Formula  Symmetry  Case  Method  Remark  Result  measured
O3TaW  Cm  -  PET-MAD-S 1.6 (machine-learned potential)  -  G_Hill 112.9 GPa; Hill-averaged Young's modulus 289.3 GPa; largest normal-mode wavenumber at the simulation cell's Brillouin-zone center 675.2 1/cm; VRH Poisson's ratio 0.282; longitudinal sound velocity vl (polycrystalline) 5.492 km/s; aggregate shear-wave velocity VS 3.028 km/s  -
Mg2O3Zn(001) surface  Immm  9.1 Å thin film  DFT (PBE)  -  surface energy 1.98 J/m2  -
YAlSi  Cmcm  (100) surface, 4.0 Å film  DFT (PBE)  -  density of states N(E) averaged over approximately EF ± 0.2 eV 0.484 states/eV per atom  -
AlBNP  P-6m2  O_N defect, 1 in every 12 substituted  PBE+D3(BJ)  doubtful  energy of substitution -3.37 eV  -
CSi  I-4m2  neutral Va_C defect, biaxially strained by +1% in the (001) plane, cell of 32 atoms  DFT (PBE)  -  net magnetic moment of the simulation cell (spin only) 1.938 μB; highest spin moment of any atom 0.067 μB  -
TaW2  Fmmm  neutral Va_W defect, -1.2% biaxial strain in the (001) plane (cubic {110}), 36-atom supercell  DFT (PBE)  -  density of states N(E) averaged over approximately EF ± 0.4 eV 0.596 states/eV per atom  -
BiSb3Se3Te3  Cm  -  DFT (r2SCAN)  doubtful: the gap is so narrow that the bands may be inverted  hole effective mass (harmonic mean over directions) 0.072 mₑ  -
AlGaIn2Sb4  P-4m2  Sn_Sb defect (next to 2 Al and 2 In), 6.25% Sn substitution  DFT (PBEsol)  -  theoretical gap between the highest occupied and lowest unoccupied levels 0.000 eV  -
PtRu3(100) surface  Imm2  5.4 Å thin film  DFT (PBEsol)  -  density of states N(E) averaged over approximately EF ± 0.2 eV 1.504 states/eV per atom  -
O6Pb2SnTi  Fm-3m  -  MS2  -  electron effective mass 0.28 mₑ  -
Fe  -  (110) film, about 14 Å thick, with nickel in place of the outermost iron  DFT (PBEsol)  -  WF 4.87 eV  -
Ca2Cd6GeSi  P4mm  -  rSCAN  -  density of states N(E) averaged over approximately EF ± 0.4 eV 0.359 states/eV per atom  -
Li2CuO2  Immm  -  DFT (PBE)  -  cell volume per atom 10.1 Å^3/atom  volume = 9.85 Å³/atom (diffraction)
TiW  Cmmm  -  DFT-LDA  -  density of states N(E) averaged over approximately EF ± 0.4 eV 1.200 states/eV per atom  -
Bi2O2S  I4/mmm  -  DFT (PBE)  -  theoretical largest spacing between adjacent energy levels near the Fermi level 0.849 eV; theoretical gap between the highest occupied and lowest unoccupied levels 0.849 eV  -
Al5As4In3P4  P1  -  hybrid DFT (HSE06)  -  theoretical band gap Eg 2.11 eV  -